Simulation summary

Within DFT (PBEsol), CsTlZrF6 (P312) (remark: without LO-TO splitting) is found to have a highest phonon wavenumber at q = 0 (without LO–TO splitting) of 555 cm⁻¹. Within DFT (r2SCAN), Al5P2AsSb2 (R3m) (remark: without LO-TO splitting) is found to have a highest phonon wavenumber at q = 0 (without LO–TO splitting) of 446 cm⁻¹. Within DFT (r2SCAN), ordered Sn₀.₂Ge₀.₈ (Imma) (biaxially strained by +2.4% in the (100) plane) (remark: without LO-TO splitting) is found to have a highest phonon wavenumber at q = 0 (without LO–TO splitting) of 267 cm⁻¹. Zr3S2Se4 (R3) (-1% uniaxial strain along [0001]) was studied in GFN1-xTB (tight binding) (remark: doubtful: it relaxed to a cell whose proportions differ from the given one's by over 8%; without LO-TO splitting), where its highest phonon wavenumber at q = 0 (without LO–TO splitting) equals 259 cm⁻¹. Within GAM, stannite-type copper zinc tin selenide (remark: without LO-TO splitting) is found to have a highest phonon wavenumber at q = 0 (without LO–TO splitting) of 205 cm⁻¹. In experiments on Cu2ZnSnSe4 (I-4), the highest zone-centre phonon is 236 cm⁻¹ (powder, Raman). Sc₂GeSb₂Te₇ (P3̄m1) (biaxially strained by +2% in the (0001) plane) was studied in r²SCAN+rVV10 (remark: without LO-TO splitting), where its highest phonon wavenumber at q = 0 (without LO–TO splitting) equals 229 cm⁻¹. Within PET-OMat-S (machine-learned potential), VCo₃Se₄ (P4̄3m) (remark: without LO-TO splitting) is found to have a highest phonon wavenumber at q = 0 (without LO–TO splitting) of 327 cm⁻¹. nickel mononitride (NiN) (F4̄3m) was studied in DFT (PBEsol) (remark: without LO-TO splitting), where its highest phonon wavenumber at q = 0 (without LO–TO splitting) equals 556 cm⁻¹. Within DFT (PBEsol), Cu₇Si (Fm3̄m) ([110] axis strained uniaxially by -1%) (remark: without LO-TO splitting) is found to have a highest phonon wavenumber at q = 0 (without LO–TO splitting) of 295 cm⁻¹. cadmium diarsenide (CdAs₂) (Pna2₁) was studied in DFT (PBEsol) (remark: without LO-TO splitting), where its highest phonon wavenumber at q = 0 (without LO–TO splitting) equals 261 cm⁻¹. Within PET-OMAD-S (machine-learned potential), tantalum tetratelluride (TaTe₄) (P4/mcc) ([001] axis strained uniaxially by -0.8%) (remark: without LO-TO splitting) is found to have a highest phonon wavenumber at q = 0 (without LO–TO splitting) of 184 cm⁻¹. Within DFT (PBEsol), RbLaSnBr6 (P312) (+1% biaxial strain in the (11-20) plane) (remark: without LO-TO splitting) is found to have a highest phonon wavenumber at q = 0 (without LO–TO splitting) of 166 cm⁻¹. Mg₃SrO₄ (Cmmm) was studied in DFT (r2SCAN) (remark: without LO-TO splitting), where its highest phonon wavenumber at q = 0 (without LO–TO splitting) equals 597 cm⁻¹. W₂Nb₂CN (P3m1) was studied in PET-MAD-S 1.6 (machine-learned potential) (remark: without LO-TO splitting), where its highest phonon wavenumber at q = 0 (without LO–TO splitting) equals 621 cm⁻¹. BeZnGe₂As₄ (I4̄) ([110] axis strained uniaxially by -1%) was studied in DFT (r2SCAN) (remark: without LO-TO splitting), where its highest phonon wavenumber at q = 0 (without LO–TO splitting) equals 514 cm⁻¹. In4Al2NSbAs4 (Pm) (+1% uniaxial strain along [100]) was studied in DFT (r2SCAN) (remark: without LO-TO splitting), where its highest phonon wavenumber at q = 0 (without LO–TO splitting) equals 491 cm⁻¹. Within PET-OMAD-S (machine-learned potential), AgTaCl₆ (R3̄) (at 1.5 GPa) (remark: without LO-TO splitting) is found to have a highest phonon wavenumber at q = 0 (without LO–TO splitting) of 373 cm⁻¹. Ca₄YScTe₆ (C2/m) was studied in DFT (r2SCAN) (remark: without LO-TO splitting), where its highest phonon wavenumber at q = 0 (without LO–TO splitting) equals 200 cm⁻¹. CuAgGa₂Br₈ (C2) (at 4.5 GPa) was studied in DFT (r2SCAN) (remark: without LO-TO splitting), where its highest phonon wavenumber at q = 0 (without LO–TO splitting) equals 288 cm⁻¹. Within DFT (PBEsol), Sc₂TiNbGe₂ (P4̄m2) (remark: without LO-TO splitting) is found to have a highest phonon wavenumber at q = 0 (without LO–TO splitting) of 309 cm⁻¹. Mg2YSi2 (P4/mmm) (-1.6% biaxial strain in the (001) plane) was studied in DFT (PBEsol) (remark: without LO-TO splitting), where its highest phonon wavenumber at q = 0 (without LO–TO splitting) equals 478 cm⁻¹. Within rVV10, Ga₂SnPbSe₂ (Cm) (using the Ga₂SnGeSe₂ cell parameters) (remark: without LO-TO splitting) is found to have a highest phonon wavenumber at q = 0 (without LO–TO splitting) of 229 cm⁻¹. Within PET-OMat-S (machine-learned potential), BaIr₂Cu (R3m) ((0001) in-plane biaxial strain of -3.6%, no out-of-plane cell relaxation) (remark: without LO-TO splitting) is found to have a highest phonon wavenumber at q = 0 (without LO–TO splitting) of 239 cm⁻¹. CaAlSb (I4/mmm) was studied in DFT (PBEsol) (remark: without LO-TO splitting), where its highest phonon wavenumber at q = 0 (without LO–TO splitting) equals 246 cm⁻¹. Within DFT (PBEsol), ordered KMg₀.₅Cd₀.₅Bi (P4̄m2) (remark: without LO-TO splitting) is found to have a highest phonon wavenumber at q = 0 (without LO–TO splitting) of 221 cm⁻¹. CsClF₆ (R3̄m) was studied in HISS (remark: without LO-TO splitting), where its highest phonon wavenumber at q = 0 (without LO–TO splitting) equals 615 cm⁻¹. PtAg₃ (Pm3̄m) ((111) in-plane biaxial strain of +2%, no out-of-plane cell relaxation) was studied in DFT (PBEsol) (remark: without LO-TO splitting), where its highest phonon wavenumber at q = 0 (without LO–TO splitting) equals 171 cm⁻¹. Within DFT (PBEsol), ScTiNi₄Al₂ (P4/mmm) (remark: without LO-TO splitting) is found to have a highest phonon wavenumber at q = 0 (without LO–TO splitting) of 355 cm⁻¹. Within DFT (PBEsol), ordered Ta₀.₅Nb₀.₅BiO₅ (Amm2) (remark: without LO-TO splitting) is found to have a highest phonon wavenumber at q = 0 (without LO–TO splitting) of 885 cm⁻¹. zircon-type gadolinium orthovanadate was studied in SevenNet-l3i5 (machine-learned potential) (remark: without LO-TO splitting), where its highest phonon wavenumber at q = 0 (without LO–TO splitting) equals 849 cm⁻¹. Experimentally, it has a highest zone-centre phonon of 884 cm⁻¹ (Raman). Within DFT (PBEsol), CaNi₃ZnAl (P2/m) (remark: without LO-TO splitting) is found to have a highest phonon wavenumber at q = 0 (without LO–TO splitting) of 370 cm⁻¹. Within DFT (LDA), xenon(II) fluoride (XeF₂) (I4/mmm) (remark: without LO-TO splitting) is found to have a highest phonon wavenumber at q = 0 (without LO–TO splitting) of 495 cm⁻¹.